Simulation summary

Compound, Symmetry, System, Method, Cell volume per atom [Å³/atom], measured
2H-gallium phosphide, -, +1% biaxial strain in the (0001) plane, DFT-PBEsol, 21, unstrained GaP (F-43m): volume = 20.24 Å³/atom (diffraction)
fluorite-type In2Pt, -, -, DFT-r2SCAN, 22, volume = 21.48 Å³/atom (diffraction)
Al4CoTa, "R-3m, rhombohedral", -, DFT-PBE, 17, -
Pd3CoGeSi3, "Pm, monoclinic", at 4 GPa, PET-MAD-S 1.6 (machine-learned potential), 14, -
PtHfSi, "Pnma, orthorhombic", +1% biaxial strain in the (001) plane, PET-OMAD-S (machine-learned potential), 16, unstrained PtHfSi (Pnma): volume = 15.91 Å³/atom (diffraction)
ordered Sn0.125Si0.375Ge0.5, "Pmm2, orthorhombic", +2% biaxial strain in the (001) plane, DFT (LDA), 23, -
ordered Hf0.25Ti0.75N, "Cmmm, orthorhombic", -1% biaxial strain in the (001) plane, PET-OMAD-S (machine-learned potential), 10, -
Ag6AsPS6, "R3, rhombohedral", -, DFT-r2SCAN, 21, -
ordered In0.5Ga0.5P, "P3m1, trigonal", -, DFT-PBEsol, 23, -
GeBi4Te7, "P-3m1, trigonal", -, rev-vdW-DF2, 33, -
Zn3HgCdS5, "R3m, rhombohedral", +0.8% biaxial strain in the (0001) plane, PET-OMat-S (machine-learned potential), 23, -
zinc-blende CdTe, F-43m, -1% uniaxial strain along [111], DFT-PBEsol, 34, unstrained CdTe (F-43m): volume = 34.01 Å³/atom (diffraction)